Cs2KAlCl6 in Fm-3m was studied in TPSS, where its volume equals 31.7 A^3/atom.

In the lab, unstrained V2O5 (Pmmn) shows a volume of 12.91 Å³/atom (diffraction). orthorhombic vanadium pentoxide in Pmmn (biaxial ε∥ = +3%, (100) plane) was studied in DFT-r2SCAN, where its volume equals 13.3 A^3/atom.

LiAg2SbS4 in I-4 (uniaxially strained by +0.5% along [110]) was studied in PET-OMat-S (machine-learned potential), where its volume equals 23.9 A^3/atom.

CuAg7Ge in Imm2 was studied in DFT-r2SCAN, where its volume equals 16.7 A^3/atom.